DFT results

Within r²SCAN+D4, LaSeO3Cl [P21/m] is found to have a ΔHf of -2.22 eV per atom.
Sn3Ge3S2Se2Te2 [Cm] was studied in r²SCAN (remark: doubtful: it relaxed to a cell whose proportions differ from the given one's by over 8%), where its ΔHf equals -0.23 eV per atom.
Within r²SCAN, Rb2NbF4 [I4/mmm] is found to have a ΔHf of -2.47 eV per atom.
Ge3SSe2 [C2/c] was studied in PBEsol, where its ΔHf equals -0.25 eV per atom.
Within r²SCAN, K6Hg3O [C2/m] is found to have a ΔHf of -0.47 eV per atom.
Au2HgSnS3Te [Cm] was studied in r²SCAN+SOC (remark: doubtful: it includes the strain energy of another functional's geometry), where its ΔHf equals -0.15 eV per atom.
Within r²SCAN+rVV10, Mg4LaCd [P4/mmm] is found to have a ΔHf of -0.09 eV per atom.
Within SevenNet-l3i5 (machine-learned potential), Nb4CN3 [Amm2] is found to have a ΔHf of -0.85 eV per atom.
HfTaSnSe6 [P3m1] was studied in r²SCAN (remark: doubtful: it includes the strain energy of another functional's geometry), where its ΔHf equals -0.93 eV per atom.
Within HSE06, NiAuTe [P4/nmm] is found to have a ΔHf of -0.04 eV per atom.
Within RPA@r²SCAN, Ti5Nb [P6/mmm] is found to have a ΔHf of 0.06 eV per atom.
Measurements on LiBF4 (P3121) find a formation enthalpy of -1839 kJ/mol, or -3.176 eV/atom (298 K, reaction calorimetry). LiBF4 [Cmcm] was studied in PBEsol, where its ΔHf equals -2.98 eV per atom.